First-principles data

According to SevenNet-0 (machine-learned potential), Gd2S3-type Y₂O₃ has a mean atomic volume of 13.1 A^3/atom. As measured, Y2O3 (Ia-3) has a volume of 14.87 Å³/atom (diffraction).
At the optB88-vdW+SOC level, orthorhombic CeSn (Cmcm) (in the unit cell of CeGa) shows a total magnetic moment per atom of 0.29 μ_B/atom.
At the PBEsol+SOC level, tetragonal Ba₂HfTaO₆ (P4/mmm) (biaxial ε_∥ = +2%, (110) plane) shows a DOS within ~0.2 eV of E_F of 0.237 states/eV per atom.
At the HSE06+D3(BJ) level, 1T-Nb2CS2 (P-3m1) shows a calculated bandgap of 0.00 eV. Experiment gives Nb2CS2 (MXene) a band gap of 0 eV (a metal, no gap).